Simulation summary

Experimentally, BaTiO3 (P4mm) has a = 3.99, c = 4.04 Å (tetragonal perovskite). Within optB88-vdW, tetragonal BaTiO3 [P4mm] is found to have a unit-cell parameter a of 3.988 angstrom and a c-axis lattice parameter of 4.105 angstrom.
As measured, Ru2Si3 (Pbcn) has a = 10.991, b = 8.905, c = 5.495 Å (diffraction, on the paper's own axes). Ru$_2$Si$_3$ [Pbcn] was studied in SCAN, where its unit-cell parameter a equals 11.026 angstrom, its b equals 8.905 angstrom and its c-axis lattice parameter equals 5.517 angstrom.